DFT results

intermetallic Co2Cu4AgMg (Pmm2) by MACE-MPA-0 (machine-learned potential) → G_Hill 41.05 GPa, E_VRH 109.8 GPa, isotropic Poisson ratio (VRH) 0.337, polycrystalline longitudinal elastic wave velocity vl 4.604 km/s, transverse elastic wave velocity in the polycrystal 2.281 km/s, Debye temperature (elastic) 322.0 K
K3VTe4 (I-43m) by PET-OMAD-S (machine-learned potential) → G_Hill 3.82 GPa, E_VRH 10.55 GPa, elastic constant C11 29.47 GPa, elastic constant C12 7.03 GPa, elastic constant C44 1.48 GPa, isotropic Poisson ratio (VRH) 0.379
MgZn3S3Se (Cm) by r2SCAN → G_Hill 28.86 GPa, E_VRH 76.06 GPa, isotropic Poisson ratio (VRH) 0.318, polycrystalline longitudinal elastic wave velocity vl 5.261 km/s, transverse elastic wave velocity in the polycrystal 2.719 km/s
intermetallic Hf5Zn2Al (I4/mmm), with the lattice vectors of Ti5Zn2Al by PET-MAD-S 1.6 (machine-learned potential) → G_Hill 77.41 GPa, E_VRH 205.3 GPa, elastic constant C11 263.3 GPa, elastic constant C12 157.8 GPa, elastic constant C13 169.5 GPa, elastic constant C33 251.7 GPa
tungsten(VI) oxytetrafluoride (C2/c), with the lattice vectors of ReOF4 by r2SCAN+rVV10 → G_Hill 10.17 GPa, E_VRH 26.57 GPa, isotropic Poisson ratio (VRH) 0.306
Cs2RhF6 (P-3m1) by SevenNet-l3i5 (machine-learned potential) → G_Hill 6.11 GPa, E_VRH 16.20 GPa, elastic constant C11 31.62 GPa, elastic constant C12 14.27 GPa, elastic constant C13 8.81 GPa, elastic constant C33 19.24 GPa
barium zirconium titanium nitride (Ba2ZrTiN4) (P4mm) by PET-MAD-S 1.6 (machine-learned potential) → G_Hill 49.88 GPa, E_VRH 129.1 GPa, elastic constant C11 168.0 GPa, elastic constant C12 123.4 GPa, elastic constant C13 64.10 GPa, elastic constant C33 130.4 GPa
BaBr2HgO2Pb (Cm) by PBEsol → G_Hill 14.70 GPa, E_VRH 38.68 GPa, isotropic Poisson ratio (VRH) 0.316, polycrystalline longitudinal elastic wave velocity vl 2.753 km/s, transverse elastic wave velocity in the polycrystal 1.428 km/s
strontium bismuth iodide (Sr2BiI) (P4/mmm), with the lattice vectors of Ca2BiI by PET-OMat-S (machine-learned potential) → G_Hill 18.32 GPa, E_VRH 48.36 GPa, elastic constant C11 60.35 GPa, elastic constant C12 48.07 GPa, elastic constant C13 13.70 GPa, elastic constant C33 137.0 GPa
magnesium beryllium mercury selenide (MgBeHg4Se6) (P3m1) by SevenNet-0 (machine-learned potential) → G_Hill 11.60 GPa, E_VRH 32.09 GPa, elastic constant C11 59.44 GPa, elastic constant C12 37.42 GPa, elastic constant C13 35.00 GPa, elastic constant C33 84.10 GPa
V3Pd2Pt (P4/mmm) by MACE-MPA-0 (machine-learned potential) → G_Hill 90.21 GPa, E_VRH 234.6 GPa, elastic constant C11 360.4 GPa, elastic constant C12 95.47 GPa, elastic constant C13 134.6 GPa, elastic constant C33 312.7 GPa
intermetallic NbMn4Mo5 (P4/mmm) by PET-OMat-S (machine-learned potential) → G_Hill 56.56 GPa, E_VRH 152.6 GPa, elastic constant C11 229.0 GPa, elastic constant C12 144.1 GPa, elastic constant C13 127.1 GPa, elastic constant C33 259.7 GPa
rock salt baria by PET-OMAD-S (machine-learned potential) → G_Hill 38.11 GPa, E_VRH 97.32 GPa, elastic constant C11 132.6 GPa, elastic constant C12 42.68 GPa, elastic constant C44 34.13 GPa, isotropic Poisson ratio (VRH) 0.277 [experimental value: shear modulus 36.7 GPa (rock salt, 280 K, adiabatic, Hill average of single-crystal constants, ultrasonic pulse), C11 121 GPa (rocksalt), C12 50 GPa, C44 33.7 GPa (experimental value quoted from Madelung's handbook), Poisson's ratio 0.256 (rock salt, single crystal, 298 K, Hill average from single-crystal constants, ultrasonic pulse)]
carbon bisulfide (P42/mnm) by r2SCAN+D3(BJ) → G_Hill 2.07 GPa, E_VRH 5.49 GPa, elastic constant C11 5.98 GPa, elastic constant C12 4.80 GPa, elastic constant C13 4.82 GPa
intermetallic Ta2Mo3 (I4/mmm) by PET-OMat-S (machine-learned potential) → G_Hill 84.10 GPa, E_VRH 225.0 GPa, elastic constant C11 385.1 GPa, elastic constant C12 155.9 GPa, elastic constant C13 155.6 GPa, elastic constant C33 375.9 GPa
In6S2Se3 (R-3m) by PET-OMat-S (machine-learned potential) → G_Hill 15.72 GPa, E_VRH 41.05 GPa, elastic constant C11 61.57 GPa, elastic constant C12 25.06 GPa, elastic constant C13 26.00 GPa, elastic constant C33 43.77 GPa
Zn2SiTe4 (I-42m) by r2SCAN → G_Hill 20.34 GPa, E_VRH 50.79 GPa, elastic constant C11 53.29 GPa, elastic constant C12 16.09 GPa, elastic constant C13 28.79 GPa
intermetallic Zr4MoCo (I422) by PET-OMat-S (machine-learned potential) → G_Hill 7.51 GPa, E_VRH 22.00 GPa, elastic constant C11 129.6 GPa, elastic constant C12 119.7 GPa, elastic constant C13 89.66 GPa, elastic constant C33 121.6 GPa
yttrium cobalt fluoride (YCoF5) (C2/c) by PET-OMat-S (machine-learned potential) → G_Hill 33.09 GPa, E_VRH 88.13 GPa, isotropic Poisson ratio (VRH) 0.332, polycrystalline longitudinal elastic wave velocity vl 5.851 km/s, transverse elastic wave velocity in the polycrystal 2.936 km/s, Debye temperature (elastic) 397.5 K
BaCl2HgO2Pb (Cm) by r2SCAN → G_Hill 14.65 GPa, E_VRH 38.70 GPa, isotropic Poisson ratio (VRH) 0.321, polycrystalline longitudinal elastic wave velocity vl 2.920 km/s, transverse elastic wave velocity in the polycrystal 1.500 km/s
CsCl-type CoTi by LDA (remark: doubtful) → G_Hill 39.28 GPa, E_VRH 111.0 GPa, elastic constant C11 240.4 GPa, elastic constant C12 201.0 GPa, elastic constant C44 62.15 GPa, isotropic Poisson ratio (VRH) 0.414 [experimental value: shear modulus 54 GPa, Young's modulus 143 GPa, C11 203 GPa (rectangular parallelepiped resonance), C12 129 GPa (rectangular parallelepiped resonance), C44 68 GPa (rectangular parallelepiped resonance)]
intermetallic Ta6ZrRu (I4/mmm) by PET-MAD-S 1.6 (machine-learned potential) → G_Hill 55.34 GPa, E_VRH 148.2 GPa, elastic constant C11 231.6 GPa, elastic constant C12 112.4 GPa, elastic constant C13 118.7 GPa, elastic constant C33 218.5 GPa
wurtzite mercury(II) sulfide by r2SCAN+D3(BJ) → G_Hill 13.88 GPa, E_VRH 38.69 GPa, energy relative to the P3221 phase 35.99 meV/atom, isotropic Poisson ratio (VRH) 0.394, polycrystalline longitudinal elastic wave velocity vl 3.249 km/s, transverse elastic wave velocity in the polycrystal 1.361 km/s [experimental value: HgS (cinnabar, P3121): longitudinal speed of sound 2.4 km/s, transverse speed of sound 1.27 km/s]
TiNb4 (C2/m) by PET-OMat-S (machine-learned potential) → G_Hill 21.67 GPa, E_VRH 62.09 GPa, isotropic Poisson ratio (VRH) 0.432, polycrystalline longitudinal elastic wave velocity vl 4.861 km/s, transverse elastic wave velocity in the polycrystal 1.677 km/s, Debye temperature (elastic) 216.3 K
intermetallic VRuCoNi (Pmmm) by PET-OMat-S (machine-learned potential) → G_Hill 127.1 GPa, E_VRH 320.9 GPa, isotropic Poisson ratio (VRH) 0.263, polycrystalline longitudinal elastic wave velocity vl 6.493 km/s, transverse elastic wave velocity in the polycrystal 3.683 km/s, Debye temperature (elastic) 533.3 K
intermetallic Co2AuAl4 (Imm2) by MACE-MPA-0 (machine-learned potential) (remark: doubtful: it relaxed to a cell whose proportions differ from the given one's by over 8%) → G_Hill 29.03 GPa, E_VRH 80.67 GPa, isotropic Poisson ratio (VRH) 0.389, polycrystalline longitudinal elastic wave velocity vl 4.697 km/s, transverse elastic wave velocity in the polycrystal 1.999 km/s, Debye temperature (elastic) 280.4 K
potassium calcium hydride (K2CaH4) (I4/mmm) by PBEsol → G_Hill 14.72 GPa, E_VRH 35.73 GPa, elastic constant C11 46.66 GPa, elastic constant C12 6.55 GPa, elastic constant C13 9.72 GPa
yttrium aluminum nitride (Y6AlN7) (I4/mmm) by PET-OMat-S (machine-learned potential) → G_Hill 116.5 GPa, E_VRH 278.3 GPa, elastic constant C11 308.7 GPa, elastic constant C12 60.07 GPa, elastic constant C13 82.40 GPa, elastic constant C33 296.4 GPa
lithium tin hydride (LiSnH) (P21/m) by r2SCAN → G_Hill 17.37 GPa, E_VRH 41.82 GPa, isotropic Poisson ratio (VRH) 0.204, polycrystalline longitudinal elastic wave velocity vl 3.395 km/s, transverse elastic wave velocity in the polycrystal 2.071 km/s, Debye temperature (elastic) 263.2 K
PtSTe (F-43m) by r2SCAN → G_Hill 25.18 GPa, E_VRH 64.81 GPa, elastic constant C11 74.31 GPa, elastic constant C12 38.88 GPa, elastic constant C44 31.87 GPa
intermetallic Co3Ni5Al4 (P3m1) by SevenNet-l3i5 (machine-learned potential) → G_Hill 43.06 GPa, E_VRH 119.8 GPa, elastic constant C11 298.4 GPa, elastic constant C12 145.8 GPa, elastic constant C13 115.3 GPa, elastic constant C33 300.7 GPa
magnesium metagermanate (R32) by PBEsol → G_Hill 102.2 GPa, E_VRH 258.5 GPa, elastic constant C11 319.5 GPa, elastic constant C12 128.9 GPa, elastic constant C13 100.0 GPa